Compound  Space group  System  experiment  Method  Theoretical smallest direct gap [eV]  Energy relative to the unstrained cell [meV/atom]  Mean in-plane stress, positive in tension [GPa]
B-Ta2O5  C2/c  +1.5% biaxial strain in the (001) plane  unstrained Ta2O5 (Amm2): band gap 4.0 eV (powder, diffuse reflectance)  HSE06  4.714  4.566  4.274